HSEsol run on tetragonal Al2BaTe4 [P4/nbm] finished: calculated band gap = 2.23 eV
r2SCAN+rVV10 run on monoclinic F5MoNV [Pc] finished: ΔE_f = -2.51 eV atom⁻¹
r2SCAN+U run on orthorhombic AcCe3F8Te2 [Pmc2_1] finished: calculated band gap = 1.36 eV
r2SCAN+rVV10 run on orthorhombic Nb4SiTe4 [Pbam] finished: magnetic moment = 0.00 μ_B/atom
HSE06 run on trigonal ordered GaAs0.5P0.5 [P3m1] finished: atomic volume = 21.7 Å³ per atom
HSE06 run on rhombohedral BaF6Te [R-3m] finished: calculated direct band gap = 5.22 eV
PBE run on KMgH3 [Pm-3m] finished: atomic volume = 13.0 Å³ per atom; vs measured: volume = 13.04 Å³/atom (diffraction)
r2SCAN run on monoclinic GaO6OsPb2 [C2/m] finished: magnetic moment = 0.00 μ_B/atom
r2SCAN run on monoclinic F2MnNa2O4S [C2/c], element: Na finished: calculated energy gap E_g of the framework with all Na atoms removed = 1.61 eV
r2SCAN run on monoclinic MnO6V2 [C2] finished: magnetic moment = 0.00 μ_B/atom
r2SCAN run on Li6Ca3Mg2O8 [R3m] finished: ΔE_f = -2.53 eV atom⁻¹
LDA run on cubic LaPb12Pt4 [Im-3] finished: magnetic moment = 0.00 μ_B/atom
r2SCAN+U run on rhombohedral CoF6Zr [R-3m] finished: site magnetic moment (max.) = 2.66 μ_B, magnetization = 0.00 T, energy change from FM to the most stable non-FM ordering = -1 meV per magnetic atom
HSEsol run on Ba3Ge7S17 [P1] finished: calculated band gap = 2.70 eV
r2SCAN run on rhombohedral F6KPdRh [R3] finished: density = 4.43 g cm⁻³, E_compound − E_competing phases = 40 meV atom⁻¹, cohesive energy = 3.69 eV atom⁻¹
r2SCAN run on Os2VAl [Fm-3m] finished: magnetic moment = 0.00 μ_B/atom
G0W0 from r2SCAN run on cubic antiperovskite Mg3NP finished: calculated minimum direct gap minus fundamental gap from G0W0, excluding exciton binding = 0.00 eV
r2SCAN run on hexagonal Bi2CTi2Tl [P6_3/mmc] finished: magnetic moment = 0.00 μ_B/atom
PBE run on rhombohedral BiKS2 [R-3m] finished: atomic volume = 27.9 Å³ per atom; vs measured: volume = 27.18 Å³/atom (293 K, diffraction)
r2SCAN+rVV10 run on orthorhombic AuGe4Rb3 [Pmmn] finished: shear modulus = 11 GPa, E = 28 GPa
r2SCAN+rVV10 run on tetragonal Bi2I2LuO4Tl [P4/mmm] finished: shear modulus = 35 GPa, E = 87 GPa
HSE06 run on cubic CrF6Rb3 [Fm-3m] finished: band gap narrowing due to parallel spin alignment (HSE06) = 0.03 eV, HSE06 band gap E_g for ferromagnetic ordering = 6.04 eV
r2SCAN run on monoclinic CaNaO3Sc [C2/m] finished: density = 3.56 g cm⁻³, E_compound − E_competing phases = 26 meV atom⁻¹, cohesive energy = 5.74 eV atom⁻¹
optB86b-vdW run on hexagonal I5Ta [P6_3/mmc] finished: lattice energy = 113.2 kJ/mol